Formula & Symmetry & Method & Result & measured \\
\hline
MgZn2-type GdRu2 & - & BLYP & cell parameter a 5.348 Å; unit-cell edge length c 9.177 Å & a = 5.271, c = 8.904 Å (MgZn2 type) \\
hexagonal erbium disilicide & - & revPBE+D3 & cell parameter a 4.027 Å; unit-cell edge length c 3.772 Å & a = 3.78 Å (hexagonal) \\
L12 YPt3 & - & GGA-PBEsol & cell parameter a 4.063 Å & a = 4.069 Å (X-ray diffraction) \\
pyrite-type zinc disulfide & - & r2SCAN+rVV10 & cell parameter a 5.923 Å & a = 5.954 Å (pyrite, synthesized under high pressure) \\
zircon-type erbium orthovanadate & - & BEEF-vdW & cell parameter a 7.159 Å; unit-cell edge length c 6.307 Å & a = 7.1, c = 6.28 Å (powder XRD) \\
orthorhombic yttrium orthoferrite & Pnma, No. 62 & RPBE & cell parameter a 5.688 Å; b lattice parameter 7.750 Å; unit-cell edge length c 5.337 Å & a = 5.576, b = 7.6, c = 5.28 Å (powder XRD, on the paper's own axes) \\
Cr5Si3 & I4/mcm & AM05 & cell parameter a 8.976 Å; unit-cell edge length c 4.522 Å & a = 9.188, c = 4.65 Å (T1 tetragonal) \\
witherite (barium carbonate) & Pnma, No. 62 & r2SCAN+rVV10 & cell parameter a 6.274 Å; b lattice parameter 5.322 Å; unit-cell edge length c 8.931 Å & a = 6.428, b = 5.316, c = 8.892 Å (diffraction, on the paper's own axes) \\